DFT results

NiFe(110) slab in P4/nmm, #129, 5.3 Å film by DFT (LDA) → electron work function 4.6 eV
CsCl-type CoSi(110) slab in Pm-3m, #221, 9.7 Å film by DFT-PBEsol → electron work function 4.9 eV [measured: CoSi (P213): work function 4.87 eV (polycrystal)]
MnP-type NiGe(001) slab, 8.6 Å film by DFT (LDA) → electron work function 4.6 eV
Nb4As3P in Cm, (010) surface, 8.5 Å film by DFT (r2SCAN) → electron work function 4.5 eV
TiAl4(100) slab in C2/m, #12, 10.8 Å film by r²SCAN+rVV10 → electron work function 4.6 eV
TaTe4(100) slab in P4/mcc, #124, 6.6 Å film by DFT-PBEsol → electron work function 4.6 eV
CrB-type ScSi(001) slab, 9.1 Å film by DFT-PBEsol → electron work function 3.8 eV
CuO, slab model of the (101) surface, about 8 Å thick, with S for the outermost O by DFT (LDA) → electron work function 5.4 eV
ordered W0.5Mo0.5N(100) slab in Pnnm, #58, 4.9 Å film by DFT-PBEsol → electron work function 4.5 eV
CaC2 in Cmcm, (001) surface, 4.8 Å film by DFT-PBE → electron work function 2.4 eV
Co, slab model of the (001) surface, about 10 Å thick, with Pt for the outermost Co by rVV10 → electron work function 5.6 eV
Ca2N in R-3m, (10-11) surface, 9.1 Å film by DFT (LDA) (remark: doubtful) → electron work function 2.6 eV [measured: Ca2N (R-3m): work function 2.6 eV (photoemission)]
monoclinic Cu2SnS3(010) slab, 5.7 Å film by PBE+D3(BJ) (remark: doubtful) → electron work function 4.9 eV
TaSiC2(11-20) slab in R3m, #160, 8.0 Å film by DFT (LDA) → electron work function 4.3 eV
B20 RuGe in P213, (001) surface, 7.2 Å film by hybrid DFT (HSE06) → electron work function 4.7 eV
PtNiAl2(100) slab in I4/mmm, #139, 6.2 Å film by DFT-PBEsol → electron work function 4.9 eV
WGeSi in C2/m, (100) surface, 4.1 Å film by revPBE → electron work function 4.6 eV
TiSSe in P3m1, sheet, 3 layers by PBE+D3(BJ) (remark: doubtful) → electron work function 5.5 eV
L12 Ag3Mg(111) slab, 4.8 Å film by PBE+D3(BJ) (remark: doubtful: the k-mesh, or the interpolation on it, may be too coarse) → electron work function 4.3 eV
TiPtSi in Pnma, (001) surface, 7.4 Å film by DFT-PBE → electron work function 4.2 eV
RuCoSi2 in P21, (100) surface, 9.1 Å film by DFT (LDA) → electron work function 4.7 eV
ZrTiNbN3(010) slab in Imm2, #44, 8.9 Å film by DFT-PBEsol → electron work function 2.8 eV
Hf2TiN3(100) slab in C2/m, #12, 19.9 Å film by vdW-DF-cx → electron work function 2.4 eV
B2 CoAl(110) slab, 4.0 Å film by DFT-PBE → electron work function 4.7 eV
CoCuSi2, slab model of the (010) surface, about 11 Å thick (on the ordered crystal's own axes), with Li for the outermost Cu by rev-vdW-DF2 → electron work function 2.8 eV
CoCuSn2 in P-3m1, (10-10) surface, 3.4 Å film by DFT-PBEsol → electron work function 4.5 eV
Pt2Si3 in P63/mmc, (0001) surface, 12.1 Å film by DFT-PBE → electron work function 4.3 eV
SnGeSb4Se8 in Cm, sheet, 2 layers by PBE+D3(BJ) (remark: doubtful) → electron work function 4.5 eV
ordered Sc0.6In0.4N(100) slab in C2/m, #12, 4.7 Å film by DFT-PBEsol → electron work function 4.0 eV
MoTe2, Te-site Bi (BiTe) in a sheet, 1 in 24 by DFT-PBEsol → electron work function 4.8 eV
Mg2PtSi, slab model of the (10-10) surface, about 7 Å thick (on the ordered crystal's own axes), with Cd for the outermost Mg by DFT-PBEsol → electron work function 4.3 eV
TiGeSi(001) slab in C2/c, #15, 8.7 Å film by PW91 → electron work function 3.6 eV